TlCrF6 [R-3], +1.5% biaxial strain in the (0001) plane, other dimensions held by PBEsol+DMFT -> maximum long-time d-shell magnetic moment in the paramagnetic phase 2.927 μB, largest instantaneous d-shell moment m_inst 3.019 μB
VTe [Cmcm] by DFT-PBEsol -> cell volume per atom 20.7 Å^3/atom; vs observed: VTe (P63/mmc): volume 20.61 Å³/atom (diffraction)
Nb₂MoPt [P4/mmm] by r²SCAN+SOC -> E_form -0.34 eV/atom
NaLiSn₂Cl₆ [R3] by DFT (LDA) -> calculated electronic band gap 3.03 eV
Hf₃TiSe₅Te₃ [P3m1], +2.4% uniaxial deformation along [11̄00], cell otherwise fixed by rev-vdW-DF2 -> density of electronic states g(E) within roughly 0.4 eV on either side of the Fermi level 0.320 states/eV per atom, energy relative to the unstrained structure 4.531 meV per atom, uniaxial tensile stress (negative in compression) 2.366 GPa
Fe₂Co₂Cu₅Au₃ [Cm], -1% isotropic strain within the (001) plane by HSE12s -> calculated electronic band gap 0.00 eV
BaCa₃Rh₆Cu₂ [R3m], under uniaxial strain of -1.2% in the [0001] direction by DFT-r2SCAN -> lattice parameter along the a axis 5.419 Å, lattice parameter c 25.22 Å, density 7.783 g/cm^3, average nearest-neighbour interatomic distance 2.744 Å, min. Rh–1NN distance 2.578 Å, distance from Rh to its farthest first-shell neighbor 3.165 Å
Co₂N [Pbcn] by DFT-r2SCAN -> cell volume per atom 8.9 Å^3/atom; vs observed: Co2N (Pnnm): volume 9.52 Å³/atom (diffraction)
V₂Pt₃ [Cmcm], in the V₂Ni₃ lattice by DFT-PBEsol -> compression modulus 681 GPa
Sn₂GeZnS₄ [Pm] by DFT-HSE06 (remark: doubtful: it includes the strain energy of another functional's geometry) -> E_form -0.46 eV/atom
LaRu₂Si [Cmcm] by vdW-DF-cx (remark: doubtful: it includes the strain energy of another functional's geometry) -> E_form -0.56 eV/atom
CdHgZn₂S₄ [Ama2] by PET-OMAD-S (machine-learned potential) -> E_form -0.60 eV/atom